Simulation summary

r2SCAN predicts that SrBi3O4Br3 [I4mm] has a minimum vertical gap E_g,dir of the model's initial r²SCAN bands of 1.28 eV. r2SCAN gives chalcopyrite copper indium sulfide a minimum vertical gap E_g,dir of the model's initial r²SCAN bands of 0.36 eV. Experimentally, CuInS2 (I-42d) has a band gap of 1.5 eV (chalcopyrite). r2SCAN predicts that Hg3AsSe4I [P63mc, hexagonal] has a minimum vertical gap E_g,dir of the model's initial r²SCAN bands of 1.67 eV. r2SCAN gives HgAs2O6 [P-31m, trigonal] a minimum vertical gap E_g,dir of the model's initial r²SCAN bands of 2.52 eV. r2SCAN gives CuGaBr2Cl2 [C2, monoclinic] a minimum vertical gap E_g,dir of the model's initial r²SCAN bands of 2.25 eV. r2SCAN predicts that AgCuI2 [I-42d, tetragonal] has a minimum vertical gap E_g,dir of the model's initial r²SCAN bands of 1.51 eV. r2SCAN gives Ba4BeO3Te2 [P63/mmc, hexagonal] a minimum vertical gap E_g,dir of the model's initial r²SCAN bands of 2.95 eV. r2SCAN gives stannite-type CZGS a minimum vertical gap E_g,dir of the model's initial r²SCAN bands of 0.81 eV. In the lab, Cu2ZnGeS4 (I-42m) shows a band gap of 2.25 eV (stannite, 300 K, direct). r2SCAN predicts that Li3Zn3PTe3 [Cmc21, orthorhombic] has a minimum vertical gap E_g,dir of the model's initial r²SCAN bands of 1.71 eV. r2SCAN gives Sn3Se2Br2 [P21/m, monoclinic] a minimum vertical gap E_g,dir of the model's initial r²SCAN bands of 1.74 eV. r2SCAN predicts that cesium trichlorostannate [R3c, rhombohedral] has a minimum vertical gap E_g,dir of the model's initial r²SCAN bands of 3.06 eV. Experiment gives CsSnCl3 (cubic perovskite, Pm-3m) a band gap of 2.83 eV (powder, 300 K, UV-visible diffuse reflectance). r2SCAN gives mercury(I) iodide [R3m, rhombohedral] a minimum vertical gap E_g,dir of the model's initial r²SCAN bands of 1.30 eV.